LiScPdGe (P4_222)
functional: SCAN
mean density of states in a window of roughly ±0.4 eV centred on EF: 0.449 states/eV per atom

Mo3AsP2 (R32), ordered R32 structure with 67% unlike-atom pairs
functional: LAK
mean density of states in a window of roughly ±0.4 eV centred on EF: 0.388 states/eV per atom

NbW3S7Te (P3m1)
functional: GFN1-xTB (tight binding)
mean density of states in a window of roughly ±0.4 eV centred on EF: 0.276 states/eV per atom
isotropic shear modulus μ (Hill approximation): 26.87 GPa
Hill-averaged Young's modulus: 70.90 GPa
elastic tensor component C11: 183.2 GPa
elastic tensor component C12: 30.63 GPa
elastic tensor component C13: 17.66 GPa

Pb5Ge4Si7 (Pm), +1.8% shear strain between [010] and [001]
functional: r2SCAN
mean density of states in a window of roughly ±0.4 eV centred on EF: 0.201 states/eV per atom
strain-induced change in total energy: 0.468 meV atom⁻¹
tangential stress: 0.316 GPa

Ir2CoPdSi2 (P3m1)
functional: optB88-vdW
mean density of states in a window of roughly ±0.4 eV centred on EF: 0.659 states/eV per atom
spin polarization near the Fermi level: -24.24 %
highest spin moment of any atom: 1.017 Bohr magnetons

Ti4CoNiAl5 (Pm), biaxially strained by -3% in the (010) plane
functional: HISS
mean density of states in a window of roughly ±0.4 eV centred on EF: 0.323 states/eV per atom
strain-induced change in total energy: 25.82 meV atom⁻¹
⟨σ∥⟩ (tension positive): -9.542 GPa

TiPdGe (Pnma), under 5 GPa pressure
functional: r2SCAN
mean density of states in a window of roughly ±0.4 eV centred on EF: 0.390 states/eV per atom

NpGa3 (P4/mmm)
functional: HSEsol
remark: not the ground state
mean density of states in a window of roughly ±0.4 eV centred on EF: 0.628 states/eV per atom
highest spin moment of any atom: 3.339 Bohr magnetons
observed: NpGa3 (Pm-3m): ordered moment 1.56 μB (polycrystal, for Np, 237Np Mössbauer hyperfine field)

Cu4MgCd3Bi4 (P-43m)
functional: PBEsol+D3(BJ)
mean density of states in a window of roughly ±0.4 eV centred on EF: 0.322 states/eV per atom

ZrNbC (P-3m1)
functional: HSE06
mean density of states in a window of roughly ±0.4 eV centred on EF: 0.413 states/eV per atom

Al2Ru (P4/mmm)
functional: MN12-SX
mean density of states in a window of roughly ±0.4 eV centred on EF: 0.285 states/eV per atom

Nb5Si3 (I4/mcm), -1.2% biaxial strain in the (110) plane
functional: SOGGA
mean density of states in a window of roughly ±0.4 eV centred on EF: 0.427 states/eV per atom

Cr3MnSe8 (R-3m)
functional: r²SCAN-L
mean density of states in a window of roughly ±0.4 eV centred on EF: 0.489 states/eV per atom
spin polarization near the Fermi level: 62.10 %
highest spin moment of any atom: 3.099 Bohr magnetons

Nb4Si2BC (P312)
functional: r2SCAN
mean density of states in a window of roughly ±0.4 eV centred on EF: 0.375 states/eV per atom

cubic scandium dodecaboride, under 1.5 GPa pressure
functional: WC
mean density of states in a window of roughly ±0.4 eV centred on EF: 0.080 states/eV per atom

FeIr6Al (P4/mmm), uud spin arrangement
functional: r2SCAN
mean density of states in a window of roughly ±0.4 eV centred on EF: 0.844 states/eV per atom
spin polarization near the Fermi level: 1.76 %
highest spin moment of any atom: 3.060 Bohr magnetons